Q: What does LDA (VWN) give for Pt3Cd3Sn2 in Pmm2, No. 25?
A: The calculated bandgap is 0.00 eV.

Task: estimate the HSE06 result for CuSbS2 in Pnma, No. 62 (sheared by +3.6% between the [100] and [001] axes).
Answer: calculated Eg^dir 1.776 eV
When unstrained CuSbS2 (Pnma) is measured, the smallest direct gap is 1.6 eV (300 K, optical absorption).

Task: estimate the PBEsol result for C15 Laves phase BaPd2 in Fd-3m, No. 227 (remark: doubtful).
Answer: density of states N(E) averaged over approximately EF ± 0.2 eV 0.211 states/eV per atom

Task: estimate the PBEsol result for FeNiBi2 in Cmmm.
Answer: magnetization M 0.62 μ_B/atom

Q: What does WC give for SrCaHf2O6 in Pmm2, No. 25?
A: The effective mass of electrons is 0.73 mₑ.

Task: estimate the HSE06@PBE result for a nanosheet of CdI2.
Answer: ionization potential (IP) 6.84 eV

Q: What does PBEsol give for ZrTaNb2N4 in P4/mmm, No. 123?
A: The average volume per atom is 10.8 A^3/atom.

Task: estimate the MACE-MPA-0+D3(BJ) (machine-learned potential) result for Bi3SbSe6 in R-3m, No. 166.
Answer: isotropic shear modulus μ (Hill approximation) 15.98 GPa, Hill Young's modulus EH 41.85 GPa, second-order elastic constant C11 71.61 GPa, second-order elastic constant C12 28.34 GPa, second-order elastic constant C13 26.33 GPa and second-order elastic constant C33 39.94 GPa

Q: What does PBEsol give for a nanosheet of HfSSe?
A: The ionization potential (IP) is 5.73 eV.

Q: What does PBEsol give for cubic Na3PSe4 (remark: doubtful)?
A: The direction-averaged optical dielectric constant is 5.273 and the directionally averaged long-wavelength refractive index is 2.296.

Task: estimate the PBEsol result for In2PAs in P-4m2, No. 115 (under 1 GPa).
Answer: ΔV/V -1.519 %

Task: estimate the PET-OMat-S (machine-learned potential) result for InAl3AsSb3 in Cm, No. 8.
Answer: E_f -0.18 eV atom⁻¹

Task: estimate the GW (G0W0@PBE) result for beta-NaS in P63/mmc.
Answer: calculated Eg^dir 2.923 eV

Task: estimate the PBE+U result for rutile WO2 in P4_2/mnm, No. 136.
Answer: average volume per atom 11.3 A^3/atom
Measurements on WO2 (P21/c) find a volume of 11.09 Å³/atom (diffraction).

Task: estimate the r2SCAN+rVV10 result for MnBr2 in C2/m, No. 12 (remark: doubtful).
Answer: hole eff. mass (directional harmonic avg.) 1.345 mₑ

Q: What does r2SCAN give for rock-salt LiCl in Fm-3m (at 6 GPa)?
A: The hole eff. mass (directional harmonic avg.) is 1.169 mₑ and the Tm is 1623 K.
In experiments on LiCl (cubic, Fm-3m) at ambient pressure, the melting point is 614 °C.